Calculated properties

When EuCaTi2O6 (P4/mmm) is calculated with MACE-MPA-0 (machine-learned potential) (remark: without LO-TO splitting), the highest phonon wavenumber at q = 0 (without LO–TO splitting) is 702 cm-1.
We ran r2SCAN on NdGeSi (Imma) (-1.5% biaxial strain in the (001) plane) and found that its largest on-site spin moment is 2.914 μB.
We ran PBE+D3(BJ) on FePSe3 (R-3) (at 1.5 GPa) (remark: doubtful) and found that its volume change is -4.067 %.
When B2AsSb (R3m) is calculated with HSE06@PBE, the computed E_gap is 1.27 eV.
When AlAsO4 (I-4) is calculated with vdW-DF-C09, the bulk modulus B is 25 GPa. When AlAsO4 (trigonal, P3121) is measured, the bulk modulus is 36 GPa.
When a sheet of Ga2TeSe (+1% biaxial strain in its plane) is calculated with PBEsol (remark: doubtful), the electron affinity χ is 4.30 eV.
When ScGaAl2O6 (R3) is calculated with MACE-MPA-0+D3(BJ) (machine-learned potential) (remark: without LO-TO splitting), the highest phonon wavenumber at q = 0 (without LO–TO splitting) is 694 cm-1.
We ran PBE on LaCrO2S (P4/mmm) (remark: not the ground state) and found that its formation energy per atom is -1.97 eV atom⁻¹.
We ran PBE on Ga3AlO6 (Cm) (+3% biaxial strain in the (001) plane, other dimensions held) and found that its nearest-neighbor distance averaged over all atoms is 1.905 Å, its shortest O–X distance (X in the first shell) is 1.874 Å and its largest O–ligand distance in the first coordination shell is 2.151 Å.
When WZrGe2Si2 (Amm2) is calculated with LDA, the atomic volume is 15.2 A^3/atom.
When Ti3NbCo12 (Cmmm) (at 2.5 GPa) is calculated with PBEsol, the unit-cell edge length a is 7.047 Å, the b lattice parameter is 9.978 Å, the c is 4.987 Å, the D_calc is 8.938 g/cm^3, the nearest-neighbor distance averaged over all atoms is 2.475 Å and the shortest Co–X distance (X in the first shell) is 2.473 Å.
When monoclinic LiBO2 (-1.5% biaxial strain in the (001) plane, other dimensions held) is calculated with r2SCAN, the nearest-neighbor distance averaged over all atoms is 1.481 Å, the shortest Li–X distance (X in the first shell) is 1.892 Å and the largest Li–ligand distance in the first coordination shell is 1.952 Å.
When RbKAl2F8 (Cmmm) is calculated with r2SCAN+rVV10, the me* is 0.51 mₑ.
When half-Heusler DyPtBi is calculated with r2SCAN, the largest on-site spin moment is 4.725 μB.
We ran LDA on spinel Ni2GeO4 (+1.5% biaxial strain in the (001) plane) and found that its largest on-site spin moment is 1.528 μB. Experiment gives unstrained Ni2GeO4 (cubic, Fd-3m) an ordered moment of 2.2 μB (for Ni, 4.2 K).
We ran rVV10 on a two-dimensional crystal of TaMoSeTe3 (remark: doubtful) and found that its work function is 5.02 eV.
When SnPbSeTe (P4/mmm) (-3% uniaxial strain along [001]) is calculated with LDA, the atomic volume is 28.1 A^3/atom.
We ran LDA on MnGeO3 (R3c) (-1.2% biaxial strain in the (0001) plane) and found that its largest on-site spin moment is 4.684 μB. Measurements on unstrained MnGeO3 (orthopyroxene (enstatite type), Pbca) find an ordered moment of 4.27 μB (for Mn, 1.1 K, second Mn sublattice, neutron diffraction).
When ReRu (Pm-3m) is calculated with LDA (remark: doubtful: it includes the strain energy of another functional's geometry), the energy relative to the P3m1 phase is 656.4 meV per atom.
We ran MEAM (force field) on L10 CuNi (P4/mmm) (+2% uniaxial strain along [100]) and found that its lowest optical-branch frequency at the BZ center (negative for an imaginary mode) is 186.1 cm-1.
We ran PBEsol on fluorite-type PtAl2 (Fm-3m) and found that its formation energy per atom is -0.86 eV atom⁻¹. Experimentally, PtAl2 (Fm-3m) has a formation enthalpy of -252 kJ/mol, or -0.8706 eV/atom (quoted from the de Boer and Pretorius compilations).
When CdAuSb (P4/nmm) (at 4 GPa) is calculated with WC, the computed E_gap is 0.00 eV.
When NbO2 (C2/m) is calculated with r2SCAN, the formation energy per atom is -2.80 eV atom⁻¹. Measurements on NbO2 (I41/a) find a formation enthalpy of -799.3 kJ/mol (298 K).
When MgZnO2 (R-3m) (-2.4% biaxial strain in the (0001) plane) is calculated with PBEsol, the unit-cell edge length a is 2.935 Å, the c is 14.84 Å, the D_calc is 5.476 g/cm^3, the nearest-neighbor distance averaged over all atoms is 2.086 Å, the shortest Zn–X distance (X in the first shell) is 2.122 Å and the largest Zn–ligand distance in the first coordination shell is 2.122 Å.